Calculated properties

crystal  symmetry  case  method  result  experiment
CsMn2Sb2  Pmmn  -  DFT (r2SCAN)  net magnetization 0.00 μB/atom  -
rhombohedral CsGeCl3  R3m  -  DD-r²SCANH with spin-orbit coupling  Eg^dir − Eg (DD-r2SCANH) 0.00 eV  -
Ru4WGdSi3  P4/nmm  -  DFT (r2SCAN)  calculated density 9.92 g/cm³; formation energy ΔEcp relative to the most competing phases 40 meV atom⁻¹; cohesive energy (E_coh) 6.32 eV atom⁻¹; density of states at the Fermi level 0.31 per eV per atom  -
cubic barium chloride  -  -  DFT-PBE  cell volume per atom 33.5 Å^3/atom  volume = 32.95 Å³/atom (diffraction)
1T-TiTe2  P-3m1  -  r²SCAN+D4  E_form -0.83 eV atom⁻¹  formation enthalpy = -50.9 kcal/mol
KTl2GaF6  C2/m  -  hybrid DFT (HSE06)  calculated bandgap energy 5.54 eV  -
ScCuCs2Br6  Fm-3m  -  DFT (r2SCAN)  calculated density 4.57 g/cm³; formation energy ΔEcp relative to the most competing phases 44 meV atom⁻¹; cohesive energy (E_coh) 3.42 eV atom⁻¹  -
NiNa2P2O7  P-1  -  DFT (r2SCAN)  maximum magnetic moment on an individual atom 1.71 Bohr magnetons; saturation magnetisation μ_0M_s 0.00 T; FM stabilisation energy against the most favourable competing order -1 meV per magnetic atom  -
Ac4O5Te  I-4m2  -  DFT (r2SCAN)  E_form -3.39 eV atom⁻¹  -
Ti2CS  P63/mmc  -  DFT (r2SCAN)  bulk modulus B 189 GPa  bulk modulus = 191 GPa (powder, 298 K, high-pressure XRD)
Mn2CrWO6  P1  -  r²SCAN+U  maximum magnetic moment on an individual atom 4.11 Bohr magnetons; saturation magnetisation μ_0M_s 0.62 T; FM stabilisation energy against the most favourable competing order -35.6 meV per magnetic atom  -
Ga2Sc  Cmmm  -  DFT (r2SCAN)  cell volume per atom 17.7 Å^3/atom  Ga2Sc (Imma): volume = 18.06 Å³/atom (diffraction)
ZnNa2O2  Ibam  -  r²SCAN+U  cell volume per atom 13.1 Å^3/atom  -
IrSi3P3  Cm  -  hybrid DFT (HSE06)  calculated min. direct gap 2.53 eV  smallest direct gap = 1.8 eV (powder, diffuse reflectance)
Sr4Hf3O10  I4/mmm  -  DFT (r2SCAN)  net magnetization 0.00 μB/atom  -
Ru2Y  Fd-3m  -  DFT (r2SCAN)  calculated density 9.12 g/cm³; formation energy ΔEcp relative to the most competing phases 27 meV atom⁻¹; cohesive energy (E_coh) 5.86 eV atom⁻¹; density of states at the Fermi level 0.86 per eV per atom  -
LiGdSn2  Cmcm  -  DFT-PBE  cell volume per atom 24.1 Å^3/atom  -
UAu2Bi2  P63/mmc  -  DFT (r2SCAN)  calculated density 12.33 g/cm³; cohesive energy (E_coh) 3.59 eV atom⁻¹; density of states at the Fermi level 0.756 per eV per atom  -
MoKRb2F6  Fm-3m  gap: HSE06, wavelength: 589, thickness: 500  r²SCAN with independent particles and HSE06's gap, at long wavelengths  index of refraction n(λ → ∞) at the independent-particle level 1.47; long-wavelength birefringence in the independent-particle approximation 0.000  -
PH2Cl  Pnma  -  PET-MAD, harmonic (on a structure that the potential relaxed and DFT didn't)  frequency of the softest zone-centre optic mode with a machine-learning interatomic potential (negative when imaginary) -75 cm-1; MLIP highest zone-center phonon frequency without the non-analytical correction 2395 cm-1; phonon ω_max (MLIP) 2395 cm-1  -
La4NpN5  I4/mmm  -  the free ion's multiplets  effective magnetic moment of the free f ion at room temperature 3.8 Bohr magnetons  -
KF  Pm-3m  -  DFT (r2SCAN)  E_form -2.87 eV atom⁻¹  KF (Fm-3m): formation enthalpy = -567.3 kJ/mol (298 K)
Sc8Ru5Si3  Pm-3m  -  DFT (r2SCAN)  E_form -0.64 eV atom⁻¹  -
ordered Na0.5Li1.5PtBi  Amm2  -  DFT (r2SCAN)  calculated density 9.75 g/cm³; cohesive energy (E_coh) 3.20 eV atom⁻¹; density of states at the Fermi level 0.31 per eV per atom  -